r2SCAN+rVV10 gives a (001) slab of TlReO₄ (thallous perrhenate) [Pbcn, no. 60] a γ_surf of 0.24 J m-2. DFT-r2SCAN predicts that Zn15Ti16GeO48 [R3] has a volume of 10.4 Å³ per atom. r2SCAN+rVV10 gives Nd₃PbSb₄Se₄S₈ [P1, no. 1] a modulus of elasticity in shear of 22 GPa and an E-modulus of 57 GPa. DFT-r2SCAN gives the (001) surface of RbZn2VMoO8 [P-1] an E_ads(H₂O) on a metal or metalloid ion of -0.78 eV, an E_ads(NH₃) on a metal or metalloid ion of -0.57 eV and an E_ads(H₂O) − E_ads(NH₃) on a metal or metalloid ion of -0.21 eV. DFT-r2SCAN gives a (101̄8) slab of Zr₂BN [P6₃/mmc, no. 194] a work function Φ of 3.30 eV. DFT-r2SCAN gives Pt₃GeO₈ [C2/m, no. 12] a modulus of elasticity in shear of 114 GPa and an E-modulus of 295 GPa. DFT-r2SCAN predicts that Hf₄Bi₄BaRb₆O₁₈ [P2/m, no. 10] has a volume of 18.6 Å³ per atom. TASK gives BeGeB₂N₄ [I4̄, no. 82] a calculated electronic band gap of 4.41 eV. DFT-r2SCAN gives AuSr₂O₂Cl [R3̄m, no. 166] a volume of 22.2 Å³ per atom. RPBE predicts that the Y-Ni-Ga compound YNiGa₂ [Cmcm, no. 63] (compare: structure) has a volume V from the Hammer–Hansen–Nørskov functional (RPBE) of 18.00 Å³ per atom and a ΔEf (RPBE) of -0.634 eV per atom. In experiments on YNiGa2 (Cmcm), the volume is 17.18 Å³/atom (diffraction). DFT-r2SCAN predicts that a (011̄1) slab of Ti-Pd-Cu compound TiPd₃Cu₂ [P3̄m1, no. 164] has a work function Φ of 4.84 eV. r2SCAN+D4 predicts that TiO₄Se [Pnma, no. 62] has a magnetization M of 0.00 μB/atom. DFT-r2SCAN predicts that the lanthanum silicide La₅Si₃ [P6₃/mcm, no. 193] has a volume of 30.2 Å³ per atom. Experiment gives La5Si3 (I4/mcm) a volume of 28.05 Å³/atom (diffraction). DFT-HSE06 gives LiNiAlBr6 [C2] a calculated lowest direct bandgap of 4.03 eV and a calculated electronic band gap Eg with SOC included of 3.69 eV. DFT-r2SCAN gives the lead gallium fluoride PbGaF₇ [P3₁21, no. 152] a K0 of 27 GPa. DFT-r2SCAN gives Cs10LaIr9O30 [R-3m] a weighted surface energy of the Wulff shape of 0.38 J m-2, a proportion of the equilibrium particle surface occupied by the dominant facet type of 60 %, a flatness of the Wulff construction of 1, a Wulff shape elongation of 2.66, a sphericity of the equilibrium crystal shape of 0.81 and a formation energy at a particle size of 5 nm of -1.271 eV per atom. r2SCAN+U gives the manganese titanium oxide MnTiO₄ [P4/m, no. 83] (remark: the magnetic order is undecided) a magnetization M of 0.50 μB/atom. DFT-r2SCAN gives Ir2SnTe [P-6m2] a volume of 19.7 Å³ per atom. DFT-r2SCAN predicts that a (001) slab of Sn₁₄RhMg₈BiO₄₀ [Pm, no. 6] has a γ_surf of 1.01 J m-2. DFT-r2SCAN gives the Ce-Be compound Ce₂Be₁₇ [R3̄m, no. 166] a magnetization M of 0.00 μB/atom. DFT-HSE06 predicts that FeNbO₄ (ferric niobate) [I4₁md, no. 109] has a maximum atomic magnetic moment μ_max of 4.04 μ_B, a magnetization of 0.00 T and an energy advantage of parallel spin alignment over the best alternative arrangement of -74 meV per magnetic atom. r2SCAN+D4 gives the zirconium bismuth phosphide Zr₃Bi₂P₂ [R3̄m, no. 166] a calculated electronic band gap of 0.00 eV. DFT-r2SCAN gives the Zr-Ni-Sn compound Zr₃Ni₄Sn₃ [I4̄m2, no. 119] a ΔHf of -0.61 eV per atom. DFT-r2SCAN predicts that Ti2FeCo3Ge2 [Pn-3m] has a modulus of elasticity in shear of 103 GPa and an E-modulus of 262 GPa.